Formula; Symmetry; Case; measured; Functional; Remark; Result
WSTe; R3m; -; -; DFT (LDA); -; calculated Eg 0.41 eV
Ga8P7As; F-43m; +0.75% biaxial strain in the (111) plane; -; HSE06@PBE; -; calculated Eg 2.02 eV
rhombohedral Hf2CSi; R-3m; +1.12% shear strain between [11-20] and [0001]; -; PET-OMAD-S (machine-learned potential); -; "total energy per atom referenced to zero strain 0.481 meV/atom; tangential stress 0.913 GPa"
rhombohedral NaYAsBr; R3m; +2% biaxial strain in the (0001) plane, other dimensions held; -; DFT (LDA); -; low-frequency dielectric constant 15.4
otavite (cadmium carbonate); R-3c; -; volume 11.39 Å³/atom (diffraction); DFT (r2SCAN); -; V/N 11.5 Å³/atom
SrAl2HfO6; I-42m; on the lattice of BaAl2HfO6; -; DFT (r2SCAN); -; CBM effective mass 1.24 m_0
rock salt cerium monosulfide; -; on the lattice of LaS; -; MACE-MPA-0 (machine-learned potential); -; "Hill shear modulus 35.97 GPa; Young's modulus E in the Hill approximation 86.73 GPa; elastic constant C11 130.3 GPa; elastic constant C12 8.52 GPa; elastic constant C44 24.92 GPa; νH 0.206"
BrF3; Cmc21; +3% uniaxial strain along [001], other dimensions held; -; r2SCAN+D3(BJ); -; calculated Eg 2.72 eV
rhombohedral In2GaAlO6; R3; -; -; DFT-PBE; -; V/N 11.2 Å³/atom
rhombohedral Hf2ZrSnO8; R3m; -; -; DFT-PBE; -; "lattice parameter a 3.588 Å; c-axis lattice parameter 36.03 Å; density 8.619 g/cc; average nearest-neighbour interatomic distance 2.205 Å"
In2SeS; -; two-dimensional crystal; -; DFT-PBEsol; -; E_vac − E_CBM 4.43 eV
low cristobalite (silica); -; -; -; DFT (r2SCAN); doubtful: it includes the strain energy of another functional's geometry; structural energy difference relative to the P6222 form -1.84 meV/atom
orthorhombic Cu5CoSn2; Pmm2; at 2.5 GPa; -; DFT (r2SCAN); -; V/N 13.4 Å³/atom
monoclinic GeSi5; Cm; -1.2% biaxial strain in the (001) plane; -; PBE0@PBE; -; calculated smallest valence-to-conduction band gap at the same k-point 1.580 eV
cubic Sr3PBi; Pm-3m; -; -; PBEsol+D3(BJ); -; K0 36 GPa
triclinic CdAl2Se2Te2; P1; -; -; DFT-PBEsol; -; V/N 28.4 Å³/atom
trigonal GaAl2N3; P3m1; P3m1 order with 33% unlike pairs; -; MACE-MPA-0+D3(BJ) (machine-learned potential); -; V/N 10.8 Å³/atom
tetragonal HgSrN; P42/mmc; -; -; DFT-PBE; -; V/N 22.6 Å³/atom
CdI2-type palladium ditelluride; -; +2.25% shear strain between [1-100] and [0001]; -; LDA+SOC; -; DOS near EF (about ±0.2 eV) 0.495 states/eV per atom
SnMo3SeTe7; P3m1; -; -; DFT (LDA); doubtful: it includes the strain energy of another functional's geometry; formation enthalpy -0.19 eV/atom
LaZnSn; Ima2; +0.8% uniaxial strain along [010]; -; DFT-PBEsol; -; maximum first-shell bond length around zinc 2.709 Å
trigonal Fe3Co2Ni; P-3m1; +2.25% biaxial strain in the (0001) plane; -; PET-OMat-S (machine-learned potential); -; V/N 11.8 Å³/atom
purple plague (AuAl2); Fm-3m; +1.6% uniaxial strain along [001]; -; DFT-PBEsol; -; "DOS near EF (about ±0.2 eV) 0.302 states/eV per atom; average band velocity magnitude at EF 10.96 10⁵ m/s; total energy per atom referenced to zero strain 0.981 meV/atom; tension-positive uniaxial stress 1.128 GPa"
NbRu; P4/mmm; +1.2% shear strain between [110] and [001]; -; PET-OMat-S (machine-learned potential); -; "total energy per atom referenced to zero strain 0.337 meV/atom; tangential stress 0.565 GPa"